At the r2SCAN+rVV10 level, RePbO4I (P3m1) shows a V/N of 19.2 A^3/atom. According to r2SCAN, Pd3Mg2Li4Si3 (P3m1) has a net magnetic moment μ of 0.00 Bohr magnetons per atom. According to r2SCAN, ZnNiYbSi2 (I-4m2) has a phonon-limited resistivity at 300 K along the most conductive direction (r2SCAN) of 9.62 micro-ohm cm, a maximum-to-minimum directional resistivity ratio from the r²SCAN functional of 1.17, a phonon-limited resistivity at 77 K from the Ziman formula (r2SCAN) of 1.51 micro-ohm cm, a r2SCAN phonon-limited TCR at 300 K of 0.38 % per K, a Drude relaxation time at 300 K of 26.7 fs and a Drude plasma frequency calculated with r2SCAN of 4.15 eV. Experimentally, TeO2 (Pbca) has an optical gap of 3.7 eV (optical absorption). According to HSE06, β-tellurium dioxide (Pbca) has a calculated lowest direct bandgap of 3.33 eV and a calculated energy gap including spin-orbit interaction of 3.25 eV. At the HSE06 level, Ga2BaSe4 (I422) shows a calculated band gap Eg of 2.84 eV. According to r2SCAN, CaCuN (P4/mmm) has a volumetric mass density of 4.26 g/cm3, an energy relative to competing phases of 89 meV/atom, an E_coh per atom of 4.16 eV per atom and a N(EF) of 0.15 per eV per atom. According to Boltzmann transport at a constant relaxation time (r2SCAN's bands fitted to HSE06's, with spin-orbit coupling), Na2PtH4 (I4/mmm) (temperature: 600, bands: hse06, doping: 21) has a (S²σ)_max for hole doping (CRTA, τ = 10 fs, T = 600 K) of 20.5 μW/(cm K²), a best-axis power factor S²σ at optimal hole doping at 600 K for a relaxation time of 10 fs of 39.7 μW/(cm K²) and a p-type power factor anisotropy at 600 K (best-axis peak over worst-axis value at the same doping) of 3.6. At the r2SCAN level, Cr3GeC (Cmcm) (wavelength: 532, thickness: 10) shows a minimum ħω_p over polarizations of 1.11 eV, a ratio of the second-largest to the largest principal plasma energy of 0.84, a R(532 nm) of 51 %, a plasmonic quality factor −ε1/ε2 at 532 nm of 0.00, a CIE L* of 77 and an a* value of -1.